First-principles data

HSE06@PBE predicts that the (110) surface of Na2ZnGeO4 (C2221) (10.9 Å film) has an electron affinity of 2.45 eV.
DFT (PBEsol) gives the wurtzite ZnSe(10-10) surface (t_film = 6.9 Å) a mean distance to the nearest neighbour of 2.369 Å, a distance between the film's outermost nuclei of 5.038 Å and a shortest distance between two atoms of 2.329 Å.
hybrid DFT (HSE06) gives a Bi-for-Mg substitution in periclase (MgO) (1-in-16 replacement) (remark: doubtful: the moment doesn't fit the electron count, so bands are partly filled on this k-mesh) a computed widest gap near the Fermi level of 4.575 eV, a computed gap between filled and empty levels of 0.000 eV, a net spin moment of the cell of 0.767 μB and a largest spin moment on one atom of 0.236 μB. As measured, undoped MgO (Fm-3m) has a band gap of 7.8 eV.
DFT (PBE) predicts that a W-for-Hf substitution (site 3 of 3) in Hf5ZrN6 (P-6m2) (dopant: W, 20%) has a density of states within about 0.4 eV of the Fermi level of 0.348 states/eV per atom.
DFT (PBEsol) gives the NiSi(010) surface (Pmmn) (t_film = 11.4 Å) a density of states within about 0.2 eV of the Fermi level of 0.357 states/eV per atom.
DFT-LDA gives the Na6SbBi(11-20) surface (P-6m2) (t_film = 8.0 Å) (remark: doubtful: it includes the strain energy of another functional's geometry) a surface energy of 0.47 J/m2.
DFT (PBEsol) predicts that a Sn-for-Sb substitution in Th2SbN2 (I4/mmm) (-2% biaxial strain in the (001) plane, 1/5 doping) has a density of states within about 0.4 eV of the Fermi level of 0.296 states/eV per atom.
hybrid DFT (HSE06) gives the PbCdSeTe(11-20) surface (R3m) (t_film = 8.7 Å) a computed smallest direct gap of 2.458 eV.
PET-MAD-S 1.6 (machine-learned potential) predicts that ordered GaSb0.5P0.5 (P-4m2) has a volume of 24.3 Å³/atom.
PET-MAD-S 1.6 (machine-learned potential) gives Ge3Si5C4 (Pm) a volume of 13.6 Å³/atom.
DFT (PBE) predicts that ordered Cd0.2Zn0.8O (Cm) has a hole mass (harmonic mean over directions) of 0.231 m_e.
DFT-LDA predicts that the (0001) surface of La3Sc (P63/mmc) (5.7 Å film) has a mean distance to the nearest neighbour of 3.246 Å, a distance between the film's outermost nuclei of 2.661 Å and a shortest distance between two atoms of 3.246 Å.
HSE06@PBE predicts that the (10-10) facet of cadmoselite (CdSe) (t_film = 7.4 Å) has an ionization potential of 6.22 eV. As measured, CdSe (P63mc) has an ionisation energy of 6.62 eV (photoemission).
DFT (PBE) gives Al4AsP2Sb (Pmm2) a formation energy of -0.43 eV/atom.
hybrid DFT (HSE06) gives the Mg3SSeTe(100) surface (Imm2) (t_film = 10.7 Å) an ionization potential of 6.05 eV.
DFT (PBEsol) gives the scheelite-type CaMoO4(001) surface (I4_1/a) (t_film = 5.7 Å) a computed band gap of 3.63 eV. In the lab, bulk CaMoO4 (I41/a) shows a band gap of 4.76 eV (single crystal, optical absorption edge).